We ran GGA-PBEsol on TaNiCo2Cu2 in Imm2 and found that its net magnetic moment μ is 0.2 μ_B/atom.
When orthorhombic YSn in Cmcm, orthorhombic is calculated with mBEEF, the calculated bandgap energy is 0.0 eV.
We ran GGA-PBEsol on trigonal MgBe5S2Te4 in P3m1, trigonal and found that its electron effective mass is 0.40 mₑ.
When Cu3Ga2 in C2/m is calculated with HSE, the calculated bandgap energy is 0.0 eV.
We ran r²SCAN on tetragonal CoCuSn4 in P4/mmm, tetragonal and found that its formation enthalpy is 0.1 eV/atom.
When hexagonal CuAg in P-6m2, hexagonal (in the unit cell of PtAg) is calculated with WC, the mean density of states in a window of roughly ±0.2 eV centred on E_F is 0.320 states/eV per atom and the avg. Fermi velocity v_F is 11.43 10⁵ m/s.
When cubic CdHfF6 in Fm-3m, cubic is calculated with r2SCAN+D3(BJ), the wavenumber of the lowest-lying optical phonon at the Brillouin zone centre (negative if imaginary) is -32.64 cm^-1, the ⟨ε_∞⟩ is 2.009, the mean long-wavelength refractive index is 1.417 and the n_e − n_o is 0.000.
We ran GGA-PBEsol on monoclinic Ca3PBrI2 in Pm, monoclinic (remark: doubtful: it relaxed to a cell whose proportions differ from the given one's by over 8%) and found that its electron effective mass is 0.68 mₑ.
When C54 TiGe2 (-1% (001) biaxial strain) is calculated with optB86b-vdW, the mean density of states in a window of roughly ±0.2 eV centred on E_F is 0.373 states/eV per atom, the E(ε) − E(0) is 2.312 meV atom⁻¹ and the average in-plane normal stress (+ tensile, − compressive) is -2.256 GPa.
When cubic K2HfWO6 in Fm-3m, cubic is calculated with r²SCAN, the formation enthalpy is -2.8 eV/atom.
We ran rev-vdW-DF2 on fluorite-type SrCl2 in Fm-3m, cubic (-2.4% [110] uniaxial strain, lateral dimensions fixed) and found that its wavenumber of the lowest-lying optical phonon at the Brillouin zone centre (negative if imaginary) is 146.1 cm^-1.
We ran DFT-LDA on SrAuBi in I41md (remark: doubtful: it includes the strain energy of another functional's geometry) and found that its formation enthalpy is -0.7 eV/atom.
When rhombohedral Ba2ScBiO6 in R-3, rhombohedral (+1% (0001) biaxial strain) is calculated with SevenNet-0 (machine-learned potential) (remark: without LO-TO splitting), the ω_max(Γ) is 626 cm^-1.
We ran optPBE-vdW on tetragonal RuPt3 in I4/mmm, tetragonal and found that its mean density of states in a window of roughly ±0.2 eV centred on E_F is 1.448 states/eV per atom and its avg. Fermi velocity v_F is 3.366 10⁵ m/s.
When cubic PdIn2F6 in Fm-3m, cubic is calculated with DFT-LDA, the atomic volume is 15 Å^3/atom.
When tetragonal Cu3Pt in I4/mmm, tetragonal is calculated with DFT-LDA, the formation enthalpy is -0.1 eV/atom. Experiment gives Cu3Pt (Pm-3m) a formation enthalpy of -43.2 kJ/mol.